Q: What does r2SCAN+rVV10 give for AgPd2RhMg4 (space group R-3m)?
A: The near-Fermi-level density of states (DOS, window half-width ≈ 0.2 eV) is 0.402 states/eV per atom.

Task: estimate the EAM (force field) result for Ni3Au3Co (space group Imm2).
Answer: lowest optical phonon frequency at Γ (imaginary shown as negative) 45.25 cm-1

Q: What does r2SCAN give for Zn3HgS4 (space group P3m1) ((0001)-plane biaxial strain: +1%)?
A: The lowest optical phonon frequency at Γ (imaginary shown as negative) is 28.77 cm-1.

Q: What does LDA (VWN) give for GaVO4 (space group Cmmm)?
A: The harmonic average of the effective mass of holes over crystal directions is 1.804 m0.

Q: What does r2SCAN give for CoAu4Cu5 (space group P3m1)?
A: The volume is 14 Å^3/atom.

Q: What does rev-vdW-DF2 give for Sn2CuLu (space group P4/nmm) (remark: doubtful)?
A: The near-Fermi-level density of states (DOS, window half-width ≈ 0.2 eV) is 0.375 states/eV per atom.

Task: estimate the HSE06 result for AlMn2B2 MAB phase ((100)-plane biaxial strain: +1.2%).
Answer: near-Fermi-level density of states (DOS, window half-width ≈ 0.2 eV) 0.115 states/eV per atom, spin polarization near the Fermi level 96.56 %, highest spin moment of any atom 0.633 Bohr magnetons, E_strained − E_unstrained 4.289 meV atom⁻¹ and mean in-plane stress σ_∥ (positive = tensile) 6.235 GPa
As measured, unstrained AlMn2B2 (Cmmm) has an ordered moment of 0.71 μB (for Mn, 1.6 K, neutron powder diffraction).

Q: What does PBEsol give for PdTa4 (space group I4/m)?
A: The K_0 is 212 GPa.